First-principles data

* ordered ZnS₀.₆Se₀.₄ [R3m]: DFT (PBE) average volume per atom 21.5 Å³ per atom
* L12 Pt₃Al: DFT (r2SCAN) average volume per atom 14.7 Å³ per atom
* zinc-blende InP [F-43m], +0.75% uniaxial strain along [110]: GFN1-xTB (tight binding) average volume per atom 26.7 Å³ per atom; vs measured: unstrained InP (F-43m): volume 25.41 Å³/atom (diffraction)
* AuCuAs [P4/nmm]: DFT (PBE) average volume per atom 17.5 Å³ per atom
* ordered Hf₀.₄Zr₀.₆O₂ [I4/mmm], (001) in-plane biaxial strain of +2%: DFT (PBEsol) average volume per atom 11.1 Å³ per atom
* MnTe₂ [P6₃/mmc]: rev-vdW-DF2 average volume per atom 25.0 Å³ per atom; vs measured: MnTe2 (Pa-3): volume 27.89 Å³/atom (diffraction)
* ordered Ge₀.₆₂₅Si₀.₃₇₅ [R3m], +2.25% [0001] uniaxial strain: Tersoff (force field) average volume per atom 21.9 Å³ per atom
* ordered In₀.₂₅Ga₀.₂₅Al₀.₅Sb [P3m1], (0001) in-plane biaxial strain of -3%: PET-MAD-S 1.6 (machine-learned potential) average volume per atom 29.3 Å³ per atom